First-principles data

| Formula | Symmetry | System | Functional | Remark | Result | lab value |
|---|---|---|---|---|---|---|
| Na5InO4 | No. 59 | - | HSE06 hybrid DFT | - | cell volume per atom 15.3 Å³/atom | - |
| HgIn4Te3 | C2/m | (20-1) surface | r2SCAN meta-GGA | - | surface formation energy 0.19 J m⁻² | - |
| TaSbO4 | No. 141 | - | r2SCAN+rVV10 | - | cell volume per atom 14.8 Å³/atom | TaSbO4 (Pnna): volume 13.37 Å³/atom (diffraction) |
| ordered ZnSe0.75S0.25 | No. 215 | - | HSE06 hybrid DFT | - | calculated energy band gap 2.59 eV | - |
| Mn2FeTaO6 | R3 | - | r2SCAN meta-GGA | - | G 63 GPa; E-modulus 168 GPa | - |
| ordered Mg0.25Cd0.75Se | No. 215 | (100) face | r2SCAN+rVV10 | - | surface formation energy 0.60 J m⁻² | - |
| TiCu3 | No. 59 | - | r2SCAN meta-GGA | - | spin polarization of the current (negative for minority spin) 0.00 %; min. plasma freq. over all directions 3.13 eV; largest plasma energy ħω_p along any direction 4.29 eV; resistivity scaling figure of merit ρ0 × λ 12.6 10⁻¹⁶ Ω m²; (ρλ)_min (best transport axis) 8.7 10⁻¹⁶ Ω m²; resistivity scaling figure of merit ρ0 × λ (worst axis) 17.2 10⁻¹⁶ Ω m² | - |
| RbCo3O6 | No. 12 | - | r2SCAN meta-GGA | - | formation enthalpy -1.38 eV atom⁻¹ | - |
| Pd7InAs2 | No. 139 | - | r2SCAN+rVV10 | - | G 44 GPa; E-modulus 121 GPa | - |
| CoPbSi | No. 216 | - | r2SCAN meta-GGA | - | cell volume per atom 17.5 Å³/atom | - |
| La2N | No. 166 | - | optB86b-vdW | the magnetic order is undecided | maximum local magnetic moment 0.03 μ_B; magnetisation μ0M 0.04 T; absolute DOS spin polarization at EF 6 % | - |
| HfNbB2 | No. 38 | - | r2SCAN meta-GGA | - | cell volume per atom 12.1 Å³/atom | - |
| ordered As2Se1.5S1.5 | No. 26 | - | r2SCAN meta-GGA | - | calculated Kane energy parameter of the lowest vertical band-to-band transition 0.62 eV | - |
| Rh2WO6 | No. 136 | - | HSE06 hybrid DFT | - | cell volume per atom 10.7 Å³/atom | - |
| Zn3TeSe2 | Imm2 | - | HSE06 hybrid DFT | - | cell volume per atom 25.0 Å³/atom | - |
| Cu6MoO8 | R-3 | - | harmonic phonons (r2SCAN+U, with PBEsol+U's Born charges) | - | r2SCAN+U frequency of the lowest zone-center optical mode (imaginary reported as negative) 155 cm^-1; ω_max(Γ) (r2SCAN+U, no LO-TO splitting) 626 cm^-1; min ωph(q) over cell-doubling q (r2SCAN+U, < 0 if imaginary) 31 cm^-1; largest imaginary phonon frequency (r2SCAN+U, reported as negative, 0 if none) 0 cm^-1; highest r2SCAN+U phonon frequency 646 cm^-1; mean phonon wavenumber at the r²SCAN+U level 356 cm^-1 | - |